Computed values

Q: What does PBE give for MnPd (C2/m, #12) (at 12 GPa)?
A: The net moment is 0.00 μB per atom.

Task: estimate the PBEsol result for manganese dioxide (MnO2) (Pa-3, #205) (spins ferromagnetic).
Answer: net moment 1.00 μB per atom

Task: estimate the PBE result for Fe2IrNi5 (I4/mmm) (at 8 GPa).
Answer: net moment 1.20 μB per atom

Task: estimate the PBEsol result for Hf2TiVO8 (P2, #3) (-2.4% uniaxial strain along [010]).
Answer: net moment 0.08 μB per atom

Q: What does PBE give for Ba2SiVS6 (P-3m1, #164) (on the lattice of Ba2TiVS6)?
A: The net moment is 0.10 μB per atom.

Task: estimate the r2SCAN result for bismuth ferrite (BiFeO3) (R3c, #161) (+1% biaxial strain in the (10-10) plane).
Answer: net moment 0.86 μB per atom
Experimentally, BiFeO3 (perovskite) has a saturation moment per atom of 0.01 μB (in a saturating field, 5 K, weak ferromagnetism of canted antiferromagnet, epitaxial film, SQUID magnetometry).

Task: estimate the PW91 result for LaCrGe3 (P63/mmc, #194).
Answer: net moment 0.27 μB per atom
Measurements on LaCrGe3 (P63/mmc) find a saturation moment per atom of 0.25 μB (hexagonal).

Task: estimate the PBE+U result for SrEuP2 (P-62m, #189).
Answer: net moment 1.75 μB per atom

Q: What does PBE give for VNbSe4 (Cmmm, #65) (+1% biaxial strain in the (001) plane)?
A: The net moment is 0.12 μB per atom.

Q: What does r2SCAN give for Sr2MnIn2O6 (I4/mmm, #139)?
A: The net moment is 0.00 μB per atom.

Task: estimate the LDA result for HMnSe2 (Cmcm, #63).
Answer: net moment 0.90 μB per atom

Q: What does PBE give for γ′-Fe4C (Pm-3m) (+3% uniaxial strain along [111], other dimensions held)?
A: The net moment is 1.67 μB per atom.